DFT-r2SCAN run on Na (Im-3m, #229) finished: D(E) averaged from about 0.2 eV below to about 0.2 eV above EF = 0.442 states/eV per atom, average Fermi velocity = 11.21 10⁵ m/s, polarization-averaged intraband plasma energy = 6.119 eV, direction-averaged ρλ = 14.27 10⁻¹⁶ Ω m²; vs experimental value: plasma energy 5.7 eV (by fitting optical data)
PET-OMat-S (machine-learned potential) run on rocksaline MgMoN2, at 12 GPa finished: κl,avg (300 K) = 72.12 W/(m K), lattice contribution to the thermal conductivity normal to the c axis at 300 K = 89.53 W/(m K), κph ∥ c at 300 K = 37.31 W/(m K), isotopically pure lattice thermal conductivity κ_pure at 300 K, averaged over x, y and z = 92.96 W/(m K)
DFT-PBEsol run on ordered AlP0.5As0.5 (P-4m2, #115) finished: volume = 21.6 Å3/atom
PET-OMAD-S (machine-learned potential) run on BaGaGeH (P3m1, #156) finished: volume = 20.6 Å3/atom
DFT (LDA) run on C40 VSi2 finished: volume = 12.2 Å3/atom; vs experimental value: volume 12.82 Å³/atom (diffraction)
HSE06@PBE run on SrGaGeH (P3m1, #156) finished: calculated min. direct gap = 1.159 eV
DFT (LDA) run on VAs (P6_3/mmc, #194) finished: volume = 14.3 Å3/atom
MS2 run on rock-salt BaSe (Fm-3m), +1.5% biaxial strain in the (001) plane, other dimensions held finished: calculated band gap = 2.30 eV; vs experimental value: unstrained BaSe (NaCl type, Fm-3m): band gap 3.42 eV (single crystal, 2 K, indirect, X conduction band to Γ valence band)
DFT (LDA) run on CaPd2Ge2 (I4/mmm, #139) finished: volume = 17.9 Å3/atom
DFT (LDA) run on Ti2ZrC3 (I4/mmm, #139) finished: volume = 10.7 Å3/atom
PET-OMat-S (machine-learned potential) run on ScAl2GaN4 (R-3m) finished: C44 = 128.5 GPa, VRH Poisson's ratio = 0.226, longitudinal acoustic velocity (polycrystalline average) = 9.220 km s⁻¹, polycrystalline transverse sound velocity = 5.488 km s⁻¹, Debye temperature (elastic) = 852.8 K
DFT-PBE run on TiSiC2 (R3m) finished: volume = 11.8 Å3/atom